As measured, LiTaO3 (rhombohedral, R3c) has a formation enthalpy of -1416 kJ/mol (powder, 298 K, oxide melt solution calorimetry with thermochemical cycle).
Q: What does GGA-PBE give for tetragonal LiTaO₃ (space group P4/mbm)?
A: The formation enthalpy is -2.64 eV/atom.

Q: What does DFT-LDA give for an ultrathin sheet of ZrPtSe₂Te₂?
A: The formation enthalpy is -0.62 eV/atom.

Task: estimate the DFT-LDA result for orthorhombic Ga₂NP (space group Amm2).
Answer: formation enthalpy 0.03 eV/atom

Q: What does GGA-PBE give for rhombohedral Mg₅S₃Se₂ (space group R3m)?
A: The formation enthalpy is -1.34 eV/atom.

Q: What does PBE+D3 give for LaAgO2 (space group R-3m)?
A: The formation enthalpy is -2.22 eV/atom.

Task: estimate the PBE+rVV10L result for monoclinic WReSe₄ (space group Pm) (remark: doubtful: it includes the strain energy of another functional's geometry).
Answer: formation enthalpy -0.37 eV/atom

Q: What does GGA-PBE give for cubic Mg₃Ni₃As₄ (space group P4̄3m)?
A: The formation enthalpy is -0.24 eV/atom.

Experimentally, ScSb (Fm-3m) has a formation enthalpy of -224 kJ/mol, or -1.161 eV/atom (298 K, direct synthesis calorimetry).
Task: estimate the GGA-PBE result for hexagonal ScSb (space group P6₃/mmc).
Answer: formation enthalpy -0.73 eV/atom

Task: estimate the r2SCAN meta-GGA result for trigonal Al₂NP (space group P3m1).
Answer: formation enthalpy -0.84 eV/atom

Q: What does GGA-PBE give for tetragonal Mn₆Cd₂CN (space group P4/mmm) (remark: doubtful)?
A: The formation enthalpy is -0.02 eV/atom.

Task: estimate the GGA-PBE result for TaNbSe5 (space group Pm).
Answer: formation enthalpy -0.40 eV/atom

Q: What does r2SCAN meta-GGA give for tetragonal YSc₂N₃ (space group P4/mmm)?
A: The formation enthalpy is -2.08 eV/atom.

Task: estimate the DFT-LDA result for trigonal In₂GaAlN₄ (space group P3m1) (remark: doubtful: it includes the strain energy of another functional's geometry).
Answer: formation enthalpy -0.63 eV/atom

Task: estimate the PET-OMat-S (machine-learned potential) result for cubic Zr₂Ga₆C (space group Fm3̄m).
Answer: formation enthalpy 0.11 eV/atom

Task: estimate the GGA-PBEsol result for orthorhombic Co₂RhNi (space group Cmmm).
Answer: formation enthalpy 0.06 eV/atom

Q: What does AM05 give for rhombohedral GaLuO₃ (space group R3c)?
A: The formation enthalpy is -2.69 eV/atom.

Task: estimate the PET-OMat-S (machine-learned potential) result for orthorhombic WMoSi₄ (space group Cmmm).
Answer: formation enthalpy -0.41 eV/atom

Task: estimate the DFT-LDA result for In3Ga2Sb5 (space group R3m).
Answer: formation enthalpy -0.09 eV/atom

Task: estimate the TPSS result for cubic CsRbAgSbCl₆ (space group F4̄3m).
Answer: formation enthalpy -1.29 eV/atom

Q: What does DFT-LDA give for trigonal Ge₂SbAsS₅ (space group P3m1) (remark: doubtful: it includes the strain energy of another functional's geometry)?
A: The formation enthalpy is -0.30 eV/atom.

Q: What does PET-OMat-S (machine-learned potential) give for cubic MnRhNiSn (space group F4̄3m)?
A: The formation enthalpy is -0.27 eV/atom.

Q: What does GGA-PBE give for tetragonal Rb₃ZnCl₅ (space group I4/mcm) (remark: doubtful: it includes the strain energy of another functional's geometry)?
A: The formation enthalpy is -1.76 eV/atom.

Task: estimate the GGA-PBE result for hexagonal YSi₂ (space group P6/mmm).
Answer: formation enthalpy -0.53 eV/atom

Q: What does PBE+D3 give for AgBiCl4 (space group C2/m) (remark: doubtful: it includes the strain energy of another functional's geometry)?
A: The formation enthalpy is -0.87 eV/atom.

Q: What does vdW-DF-cx give for Pb2ZrGeO6 (space group I4mm) (Amm2 order with 100% unlike pairs) (remark: doubtful: it includes the strain energy of another functional's geometry)?
A: The formation enthalpy is -2.14 eV/atom.

Task: estimate the r2SCAN meta-GGA result for PdCoOSe (space group R3m) (remark: doubtful: it includes the strain energy of another functional's geometry).
Answer: formation enthalpy -0.43 eV/atom

Q: What does DFT-LDA give for rhombohedral RuIr₃O₈ (space group R3̄) (remark: doubtful: it includes the strain energy of another functional's geometry)?
A: The formation enthalpy is -1.18 eV/atom.

Task: estimate the GGA-PBE result for rhombohedral CsAgF₂ (space group R3̄m).
Answer: formation enthalpy -1.72 eV/atom

Task: estimate the GGA-PBE result for orthorhombic PrCo₆Ga₆ (space group Immm).
Answer: formation enthalpy -0.28 eV/atom

Experimentally, TiO2 (rutile, P42/mnm) has a formation enthalpy of -945 kJ/mol (298.15 K).
Task: estimate the r2SCAN meta-GGA result for TiO2 (space group P42/nmc).
Answer: formation enthalpy -3.21 eV/atom

Task: estimate the GGA-PBEsol result for orthorhombic FeCuBC (space group Amm2) (remark: not the ground state).
Answer: formation enthalpy 0.33 eV/atom

Q: What does PBE+SOC give for trigonal NaAgCl₂ (space group P3m1)?
A: The formation enthalpy is -1.13 eV/atom.